{"compound": "monoclinic GaTe", "space_group": "C2/m", "system": "free-standing 2D crystal, 2 layers", "method": "PBE0@PBE", "calculated band gap [eV]": 2.42, "observed": "GaTe (C2/m): band gap = 1.67 eV (nanostructure, 4 layers, room-temperature photoluminescence peak)"}
{"compound": "L10 CuAu", "space_group": "P4/mmm", "system": "(110) slab, 4.0 Å film", "method": "PBEsol", "electronic density of states near the Fermi level (within about 0.2 eV) [states/eV per atom]": 0.340}
{"compound": "Mo3WS12", "space_group": "P4", "method": "r2SCAN+D3(BJ)", "remark": "doubtful: the cell and its end members may not have kept one structure", "mixing enthalpy with respect to P4/ncc WS3 and P4/ncc MoS3 [meV per atom]": -0.112}
{"compound": "Ni", "space_group": "Fm-3m", "system": "(111) slab, 4.0 Å film", "method": "PBE", "work function [eV]": 4.98, "observed": "work function = 5.35 eV (fcc, (111) face)"}
{"compound": "MgHgZnS3", "space_group": "P3m1", "method": "PBEsol", "calculated smallest direct gap [eV]": 0.869}
{"compound": "V3TiO8", "space_group": "C2/m", "method": "PBEsol", "E_f [eV per atom]": -2.58}
{"compound": "orthorhombic OsB2", "space_group": "Pmmn", "method": "r2SCAN", "lattice constant a [Å]": 2.881, "lattice parameter b [Å]": 4.695, "lattice constant c [Å]": 4.081, "observed": "a = 4.673, b = 2.87, c = 4.079 Å (orthorhombic OsB2 type, single crystal, 100 K, Pmmn setting, single-crystal XRD, on the paper's own axes)"}
{"compound": "ZnHgS2", "space_group": "R3m", "system": "(11-20) slab, 8.1 Å film", "method": "HSE06@PBE", "electron affinity [eV]": 4.34}
{"compound": "AlVLi2O4", "space_group": "Pmmn", "method": "PBE", "magnetization M [Bohr magnetons per atom]": 0.25}
{"compound": "Nb3B2", "space_group": "P4/mbm", "method": "PBEsol", "electronic density of states near the Fermi level (within about 0.4 eV) [states/eV per atom]": 0.308}
{"compound": "BiSbSeTe2", "space_group": "R3m", "system": "free-standing 2D crystal, 1 layer", "method": "PBE+D3(BJ)", "electron effective mass [m_e]": 0.10}
{"compound": "MoW3S2Se6", "space_group": "Cm", "method": "LDA", "calculated largest gap near E_F [eV]": 0.818, "calculated E_gap (HOMO-LUMO) [eV]": 0.818}
{"compound": "NbTa2C3", "space_group": "Immm", "system": "(010) slab, 6.7 Å film", "method": "PBE", "mean NN distance [Å]": 2.164, "height difference between the highest and lowest nuclei in the film [Å]": 4.678, "min. internuclear distance [Å]": 2.086}
{"compound": "Al5In3P8", "space_group": "Cm", "system": "neutral point defect Al_P (site 7 of 8), 32-atom cell, from the pure elements", "method": "r2SCAN", "remark": "doubtful: it includes the strain energy of another functional's geometry", "formation enthalpy [eV]": 4.03}
{"compound": "orthorhombic ZnSiN2", "space_group": "Pna21", "system": "(100) surface, 10.5 Å film", "method": "PET-OMat-S (machine-learned potential)", "surface energy [J m⁻²]": 1.84}
{"compound": "Hg3Sb2S2Cl8", "space_group": "C2/m", "method": "SevenNet-l3i5+D3(BJ) (machine-learned potential)", "average volume per atom [Å^3/atom]": 26.5}